Simulation summary

We ran GGA-PBE on NaAuClBr (space group #160) (remark: without LO-TO splitting) and found that its highest-frequency Γ mode without LO–TO splitting is 214 cm⁻¹.
When Sr2SnGeF8 (space group #99) is calculated with PBE0@PBE, the computed minimum direct energy gap is 5.493 eV.
When Ru3Al4 (space group #8) is calculated with GGA-PBEsol, the average Ru-site bond length (first coordination sphere) is 2.706 Å.
We ran MEAM (force field) on Mn2CoNi (space group #47) and found that its atomic volume is 11.5 A^3/atom.
We ran GGA-PBEsol on Y3Sc2InN6 (space group #8) ((001) in-plane biaxial strain of -1%) and found that its computed minimum direct energy gap is 0.535 eV.
We ran MACE-MPA-0 (machine-learned potential) on Cu2SiO4 (space group I41/amd) (-1.5% uniaxial strain along [001]) (remark: doubtful: it relaxed to a cell whose proportions differ from the given one's by over 8%) and found that its atomic volume is 11.6 A^3/atom.
We ran MACE-MPA-0 (machine-learned potential) on Pd3Ni3Zn2N2 (space group #99) and found that its heat of formation is -0.02 eV atom⁻¹.
We ran r2SCAN+rVV10 on ZnCd3O4 (space group #215) ((001)-plane biaxial strain: +1%, cell clamped out of plane) and found that its elastic strain energy is 2.077 meV atom⁻¹ and its avg. in-plane stress (+ = tension) is 2.286 GPa.
We ran GGA-PBE on MnFeCo2 (space group #10) (uniaxial [100] strain of +3%) and found that its atomic volume is 11.7 A^3/atom.
We ran r²SCAN on Cu3Sn (space group #187) (constrained to the Au3Sn lattice) and found that its density of states N(E) averaged over approximately E_F ± 0.2 eV is 0.344 states/eV per atom.
We ran r²SCAN on In8P3As5 (space group Pm) (Pm order with 42% unlike pairs) and found that its density is 5.246 g/cm³, its mean nearest-neighbour distance is 2.595 Å, its lattice constant a is 10.44 Å, its length of lattice vector b is 4.265 Å, its lattice constant c is 10.45 Å and its angle β between the conventional lattice vectors a and c is 109.5 degrees.
We ran GGA-PBEsol on TiNbO4 (space group #65) ((100) in-plane biaxial strain of -2%) and found that its longest Ti bond length in the first coordination shell is 1.964 Å and its perpendicular strain ε_⊥ along the (100) normal is 0.732 %.
We ran GGA-PBEsol on MoV4N5 (space group R-3m) (at 8 GPa) and found that its density of states N(E) averaged over approximately E_F ± 0.2 eV is 0.781 states/eV per atom.
We ran MACE-MPA-0 (machine-learned potential) on MnFe2 (space group C2/m) (-2.4% uniaxial strain along [001]) (remark: doubtful) and found that its elastic strain energy is 5.792 meV atom⁻¹ and its σ (uniaxial, tension positive) is -7.674 GPa.
We ran HSEsol on CuF2 (space group #61) (uniaxial [100] strain of -0.5%) and found that its net magnetic moment μ is 0.00 μ_B/atom.
When MnSe (space group #119) is calculated with GGA-PBE, the lattice constant a is 4.141 Å, the lattice constant c is 5.714 Å, the density is 4.538 g/cm³, the mean nearest-neighbour distance is 2.516 Å, the shortest bond length from Se to its first coordination sphere is 2.516 Å and the longest Se bond length in the first coordination shell is 2.516 Å. In the lab, MnSe (Fm-3m) shows a density of 5.45 g/cm³.
When NiAs-type PtSn (space group P63/mmc) (-0.5% uniaxial strain along [0001]) is calculated with PET-MAD-S 1.6 (machine-learned potential), the atomic volume is 20.2 A^3/atom. Experimentally, unstrained PtSn (P63/mmc) has a volume of 19.78 Å³/atom (diffraction).
When quartz (SiO2) (space group #152) is calculated with GGA-PBE, the lattice constant a is 5.022 Å, the lattice constant c is 5.510 Å, the density is 2.487 g/cm³, the mean nearest-neighbour distance is 1.626 Å, the shortest bond length from O to its first coordination sphere is 1.626 Å and the longest O bond length in the first coordination shell is 1.629 Å. Experimentally, it has a = 4.913, c = 5.405 Å (α-quartz) and a density of 2.66 g/cm³ (quartz, specific gravity).
When Sc2O3 (space group #167) is calculated with PET-MAD-S 1.6 (machine-learned potential), the atomic volume is 11.7 A^3/atom. In the lab, Sc2O3 (Ia-3) shows a volume of 11.96 Å³/atom (diffraction).
When LaYAl2O6 (space group #121) (uniaxial [100] strain of -1.6%) is calculated with GGA-PBEsol, the atomic volume is 10.4 A^3/atom.
When In6As5Sb (space group #6) is calculated with PET-MAD-S 1.6 (machine-learned potential), the Voigt–Reuss–Hill shear modulus is 22.86 GPa, the Hill-averaged Young's modulus is 59.91 GPa, the ν (Hill average) is 0.311, the theoretical Vickers hardness (H_v, empirical model) is 3.451 GPa, the longitudinal wave speed c_L in a polycrystal is 3.864 km/s and the shear sound speed (polycrystalline) is 2.025 km/s.
When SnGe7 (space group P-43m) is calculated with MACE-MPA-0 (machine-learned potential), the heat of formation is 0.03 eV atom⁻¹.
When B1 BeO is calculated with PBEsol+D3(BJ), the energy relative to the P42/mnm phase is 375.0 meV atom⁻¹.
When hcp La (uniaxial [11-20] strain of +2.4%) is calculated with r2SCAN+D3(BJ), the computed band gap is 0.00 eV. Experimentally, unstrained La (phase not stated) has a band gap of 0 eV (a metal, no gap).
When double perovskite Rb2AgSbCl6 ((111) in-plane biaxial strain of +1.2%) is calculated with r2SCAN+D3(BJ), the conduction-band effective mass is 0.37 m_e.
We ran PBE+D3(BJ) on NbSeTe (space group #187) (remark: without LO-TO splitting) and found that its highest-frequency Γ mode without LO–TO splitting is 291 cm⁻¹.
When Ti2CN (space group #166) (+2.25% [0001]/[11-20] shear strain) is calculated with GGA-PBEsol, the density of states N(E) averaged over approximately E_F ± 0.2 eV is 0.323 states/eV per atom, the ⟨v_F⟩ is 6.079 10⁵ m/s, the elastic strain energy is 3.452 meV atom⁻¹ and the shear stress is 4.990 GPa.
We ran GFN1-xTB (tight binding) on 2H-WSSe (space group P63mc) and found that its atomic volume is 17.8 A^3/atom.
When Mn6ZnGaN2 (space group #225) is calculated with LDA, the density of states N(E) averaged over approximately E_F ± 0.2 eV is 0.923 states/eV per atom, the degree of spin polarisation around E_F is -10.85 % and the largest on-site spin moment is 0.951 μB.
We ran LDA on CaInNH2 (space group #187) and found that its computed minimum direct energy gap is 0.570 eV.
When WS3 (space group #191) is calculated with PBE+D3(BJ), the heat of formation is -0.09 eV atom⁻¹.
We ran LDA on Hf2ZrVS8 (space group #164) and found that its net magnetic moment μ is 0.09 μ_B/atom.